DFT results

formula, symmetry, method, remark, result, lab value
Al₂NP, P3m1, PBEsol+D3(BJ), -, bulk modulus 117 GPa, -
Fe2In, Cmmm, r2SCAN+rVV10, not the ground state; doubtful: it includes the strain energy of another functional's geometry, formation energy 0.25 eV per atom, -
ScCuS₂, P3m1, DFT (PBE), -, lattice constant a 3.756 Å; lattice constant c 6.025 Å; density 3.894 g/cm³; mean distance to the nearest neighbour 2.360 Å, "a = 3.733, c = 6.098 Å (diffraction)"
Zr₂MoRh₃, R-3m, DFT (r2SCAN), doubtful: it includes the strain energy of another functional's geometry, formation energy -0.57 eV per atom, -